Computed values

1. TiNb₃S₅Se₃ (P3m1, No. 156): r2SCAN+rVV10 volume 20.6 Å^3/atom
2. Ca2MgNP (P4/mmm): N12-SX volume 18.3 Å^3/atom
3. AlClBr₂ (P1, No. 1): rVV10 (remark: doubtful: it relaxed to a cell whose proportions differ from the given one's by over 8%) volume 26.0 Å^3/atom
4. TiCu2Ga (P63/mmc): HSE06 hybrid DFT volume 14.0 Å^3/atom
5. CuGaO₂ (I4̄2d, No. 122): DFT (PBEsol) volume 11.6 Å^3/atom [experiment: CuGaO2 (R-3m): volume 11.32 Å³/atom (diffraction)]
6. Zn₂PN₃ (Cmc2₁, No. 36), ε_[100] = +2%, uniaxial: DFT (PBEsol) volume 10.5 Å^3/atom
7. Si₆Sn₂CGe₃ (Fmm2, No. 42): HSE06 hybrid DFT volume 21.6 Å^3/atom
8. Ga2Si2O7 (C2/m): HSE06 hybrid DFT volume 10.4 Å^3/atom
9. Pb4HgS3Se2 (R3m): AM05 volume 25.7 Å^3/atom
10. Cu2GeO3 (Cc): DFT (PBEsol) volume 12.2 Å^3/atom
11. Tl₂PtCl₆ (Fm3̄m, No. 225): DFT (PBEsol) volume 25.2 Å^3/atom [experiment: volume 25.79 Å³/atom (diffraction)]
12. ScMoN₃ (Ama2, No. 40), +3% equibiaxial strain in (100): rMS-RPBEl volume 13.9 Å^3/atom